PET-MAD-S 1.6+D3(BJ) (machine-learned potential) run on TiBr3Cl [P2] finished: formation energy = -1.64 eV per atom
PBEsol run on PbSn3O4, substitutional Sb impurity at the Pb site in a sheet, 1-in-4 replacement (remark: doubtful) finished: net spin moment of the cell = 0.495 μB, largest spin moment on one atom = 0.020 μB
PBE run on MgAg [R-3m, #166], (10-10) face, 4.3 Å thick layer finished: work function = 3.79 eV
PBE run on AlSc2N3 [I4/mmm, #139], (001) face, 13.1 Å thick layer finished: electron affinity = 2.92 eV
LDA run on ordered In0.5Ga0.5S [P-6m2, #187], neutral Ga monovacancy, 32-site supercell (remark: doubtful) finished: net spin moment of the cell = 0.035 μB, largest spin moment on one atom = 0.003 μB
r2SCAN run on In3NPAs [Cm], (010) surface, 4.0 Å film finished: mean distance to the nearest neighbour = 2.232 Å, distance between the film's outermost nuclei = 3.252 Å, shortest distance between two atoms = 2.067 Å
HSEsol run on MgMnRh4O8 [F-43m, #216] finished: magnetic moment = 0.36 μB per atom
PBEsol run on ZnS [I-4m2, #119], neutral H in an interstitial position, biaxial ε∥ = -1% on (001), 32 atoms/cell finished: largest shift of a host atom = 0.585 Å
HSE06@PBE run on ZnO [P42/mnm], (100) surface, 8.3 Å film finished: electron affinity = 4.27 eV; vs experiment: ZnO (P63mc): electron affinity 4.3 eV (n-type)
PET-OMat-S (machine-learned potential) run on Pt10Cd2AsP [I4/mmm] finished: shear modulus (Hill average) = 51.15 GPa, Young's modulus (Hill average) = 140.5 GPa, highest zone-centre vibration of the computed cell = 287.2 cm⁻¹, energy of mixing from Pt5CdAs and Pt5CdP in the P4/mmm structure = 3.604 meV/atom, Poisson's ratio (Hill average) = 0.373, longitudinal speed of sound in a polycrystal = 3.921 km/s
PBE run on NbAs2 [I4/mmm], Ti substituting for Nb, 20% Ti finished: lattice constant a = 3.434 Å, lattice constant c = 8.577 Å, mean distance from the doped site to its 10 nearest neighbours = 2.805 Å, change in volume per atom = -0.543 %
PBEsol run on TiH [Fm-3m, #225], neutral H monovacancy, 54-atom simulation cell, H-rich chemical potentials finished: formation energy = 0.86 eV
PBE run on Ba2SrO3 [P-3m1], La substituting for Ba, 12.5% La (remark: doubtful) finished: net spin moment of the cell = 0.332 μB, largest spin moment on one atom = 0.033 μB
r2SCAN+D3(BJ) run on Bi2Sb2SeTe5 [C2/m, #12], two-dimensional crystal, 2L finished: mean distance to the nearest neighbour = 3.020 Å, height between the outermost atoms = 17.89 Å, mean spacing of the layers = 10.40 Å
PBE run on rock-salt TaC [Fm-3m, #225], (001) face, 13.4 Å thick layer finished: density of states within about 0.2 eV of the Fermi level = 0.278 states/eV per atom
r2SCAN run on Ba4Bi3 [I-43d, #220], substitutional Sb impurity at the Bi site, 1-in-12 replacement finished: lattice constant a = 10.66 Å, mean distance from the doped site to its 8 nearest neighbours = 3.658 Å, change in volume per atom = -0.398 %
SevenNet-0 (machine-learned potential) run on MoSeTe [P3m1, #156], neutral Se monovacancy (site 1 of 4), 36-atom host supercell, chemical potentials taken from the elemental phases (remark: doubtful: it includes the strain energy of another functional's geometry) finished: formation energy = 2.69 eV
Stillinger-Weber (force field) run on Hg4S2SeTe [Cm] finished: volume = 27.8 Å³ per atom
PBE run on CV2 [Pbcn, #60] finished: volume = 10.9 Å³ per atom; vs experiment: volume 10.99 Å³/atom (diffraction)
SCAN run on Sb2Se3, As substituting for Se (site 2 of 3) in a sheet, 16.7% As (remark: doubtful) finished: work function = 5.13 eV
PBEsol run on Al2S3 [R-3c], (0001) surface, 5.4 Å film finished: ionization energy = 5.96 eV
optB88-vdW run on L12 LuPd3 (remark: doubtful) finished: density of states within about 0.4 eV of the Fermi level = 0.500 states/eV per atom
PBEsol+D3(BJ) run on LaSO [Cmce, #64], (110) face, 13.4 Å thick layer (remark: doubtful: it includes the strain energy of another functional's geometry) finished: surface energy = 1.31 J/m²
PBE run on Sr2TiSnO6 [C2/m], neutral O vacancy (5-fold site), 30-atom cell finished: largest shift of a host atom = 0.404 Å
vdW-DF-cx run on CdZn4Se5 [R3m] (remark: doubtful: it includes the strain energy of another functional's geometry) finished: formation energy = -0.58 eV per atom
PBEsol run on TiPtSi2 [Pmn21, #31], (100) face, 7.1 Å thick layer finished: density of states within about 0.2 eV of the Fermi level = 0.606 states/eV per atom
PET-OMat-S (machine-learned potential) run on Li4C2P3N [Amm2, #38] finished: volume = 20.8 Å³ per atom
PET-OMat-S (machine-learned potential) run on Ge6Si3C [Cm, #8] finished: formation energy = 0.21 eV per atom
PBEsol run on InGe2NbO8 [I-4m2, #119] (remark: doubtful) finished: hole mass (harmonic mean over directions) = 2.773 m_e
PET-OMat-S (machine-learned potential) run on SnSi2 [P3m1, #156], (11-20) face, 8.2 Å layer with hydrogen surface passivation finished: surface energy relative to the bulk and H2 molecules = 0.071 J/m²
PW91 run on ordered Zr0.5Ti0.5O2 [Pmma, #51], (100) face, 9.7 Å thick layer finished: electron affinity = 4.27 eV
PBEsol run on HfTi2NbN4 [C2/m, #12], (010) face, 4.6 Å thick layer finished: density of states within about 0.2 eV of the Fermi level = 0.642 states/eV per atom